DFT results

L12 Fe3Pt (Pm-3m)
functional: r2SCAN
net magnetic moment μ: 2.34 μB/atom
experimental value: saturation moment per atom 2.2 μB (Cu3Au (L1_2) type, ordered, extrapolated to 0 K, magnetization)

P₂Se₅ (P2₁/c, #14)
functional: BLYP
remark: it relaxed far from the starting structure
calculated bandgap: 1.50 eV

α-BiB₃O₆, at the r2SCAN geometry
functional: r²SCAN with independent particles and G0W0's gap, at long wavelengths
RI: 1.75
Δn: 0.104
experimental value: refractive index 1.919 (single crystal, greatest principal value)

chalcopyrite ZnSiP2 (I-42d)
functional: r²SCAN+D4
a-axis length: 5.357 Å
unit-cell edge length c: 10.433 Å
experimental value: a = 5.401 Å (chalcopyrite, 298 K)

RbY(TeO₃)₂ (Pnma, #62)
functional: HSE06
volume: 18.9 Å3/atom
experimental value: volume 17.90 Å³/atom (298 K, diffraction)

MnPSe₃ (R3̄, #148)
functional: HSE06
a-axis length: 6.406 Å
unit-cell edge length c: 22.587 Å
experimental value: a = 6.38, c = 20.023 Å (295 K, powder X-ray diffraction)

Cr₂GaC (P6₃/mmc, #194)
functional: r²SCAN+rVV10
a-axis length: 2.954 Å
unit-cell edge length c: 12.431 Å
experimental value: a = 2.88, c = 12.61 Å

CrB (Cmcm)
functional: LDA
a-axis length: 2.869 Å
unit-cell edge length b: 7.717 Å
unit-cell edge length c: 2.871 Å
experimental value: a = 2.967, b = 7.853, c = 2.927 Å (polycrystal, X-ray diffraction, on the paper's own axes)

zinc-blende GaSb (F4̄3m, #216)
functional: HSE06, corrected for spin-orbit coupling
enthalpy of formation: -0.25 eV/atom
experimental value: formation enthalpy -41.8 kJ/mol, or -0.217 eV/atom (298 K)

sulvanite Cu3NbSe4 (P-43m)
functional: RPBE
a-axis length: 5.832 Å
experimental value: a = 5.654 Å (powder)

Cu2SnS3 (Cc)
functional: LAK
remark: without LO-TO splitting
maximum zone-center phonon frequency (no LO-TO splitting): 348 cm-1

NaInO₂ (R3̄m, #166)
functional: HSEsol
enthalpy of formation: -1.75 eV/atom

hexagonal GeO₂
functional: optB88-vdW
a-axis length: 4.969 Å
unit-cell edge length c: 5.720 Å
experimental value: a = 4.987, c = 5.652 Å (α-quartz type, 299 K)

cubic Laves phase NdPt₂
functional: vdW-DF-cx
volume: 19.1 Å3/atom
experimental value: volume 18.98 Å³/atom (diffraction)

NdScO3 (Pnma)
functional: r²SCANh
enthalpy of formation: -3.83 eV/atom

spinel ZnGa2O4 (Fd-3m)
functional: vdW-DF-cx
remark: without LO-TO splitting
maximum zone-center phonon frequency (no LO-TO splitting): 682 cm-1
experimental value: highest zone-centre phonon 706 cm⁻¹ (powder, Raman)

rock-salt KBr (Fm3̄m, #225)
functional: LAK
sound velocity, longitudinal: 3.40 km/s
transverse sound velocity: 1.86 km/s
Debye temperature: 179 K
experimental value: longitudinal speed of sound 3.08 km/s (298 K), transverse speed of sound 1.685 km/s (NaCl structure, polycrystal, derived from elastic constants and density, VRH average), Debye temperature 177 K (representative value)

PrScO3 (Pnma)
functional: B3LYP
optical permittivity ε_opt: 4.26

A15 V₃Sn (Pm3̄n, #223)
functional: optB86b-vdW
a-axis length: 4.924 Å
experimental value: a = 4.94 Å (powder)

LaTi2Al20 (Fd-3m)
functional: RPBE
sound velocity, longitudinal: 7.11 km/s
transverse sound velocity: 4.31 km/s
Debye temperature: 542 K

CuCrO₂ (R3̄m, #166)
functional: r²SCAN+D3
a-axis length: 2.943 Å
unit-cell edge length c: 17.115 Å
experimental value: a = 2.977, c = 17.111 Å (delafossite 3R, 300 K, hexagonal setting, powder XRD)

filled skutterudite LaRu₄P₁₂
functional: BLYP
bulk modulus K: 134 GPa
experimental value: bulk modulus 172 GPa (powder, high-pressure synchrotron XRD)

3R-CuGaO₂
functional: PET-OMAD, harmonic, on a structure that the potential relaxed and DFT didn't
remark: without LO-TO splitting
maximum zone-center phonon frequency (no LO-TO splitting): 696 cm-1
experimental value: highest zone-centre phonon 729 cm⁻¹ (rhombohedral delafossite, Raman spectroscopy)

NiWO₄ (P2/c, #13), based on the r²SCAN + U crystal structure
functional: r²SCAN+U with independent particles and HSE06's gap, at long wavelengths
RI: 2.28
Δn: 0.123

cubic double perovskite Ba₂MgWO₆
functional: HSEsol
highest zone-centre mode frequency (LO/TO splitting included): 850 cm-1

PbFeO(BO₃) (Pnma, #62)
functional: revPBE
spin contribution to the Fe magnetic moment: 3.59 μ_B

CsYZnSe₃ (Cmcm, #63)
functional: HSE06+D3
enthalpy of formation: -1.66 eV/atom

SnGeS₃ (P2₁/c, #14)
functional: PBE+D3
enthalpy of formation: -0.43 eV/atom

Pb2(VO)3(SeO3)5 (Pnma)
functional: r²SCAN+D3
a-axis length: 16.773 Å
unit-cell edge length b: 10.698 Å
unit-cell edge length c: 9.005 Å
experimental value: a = 17.013, b = 10.71, c = 9.059 Å (293 K, diffraction, on the paper's own axes)

ZnSb2O6 (P42/mnm)
functional: r2SCAN
a-axis length: 4.682 Å
unit-cell edge length c: 9.294 Å
experimental value: a = 4.66, c = 9.24 Å (tetragonal)

marcasite CrSb₂
functional: r²SCAN+rVV10
spin contribution to the Cr magnetic moment: 3.04 μ_B
experimental value: ordered moment 1.9 μB (orthorhombic marcasite, for Cr, neutron diffraction)

B1 YSb
functional: PBEsol, at 300 K with vibrations, on the crystal relaxed again in that
volume: 28.9 Å3/atom
experimental value: volume 29.28 Å³/atom (diffraction)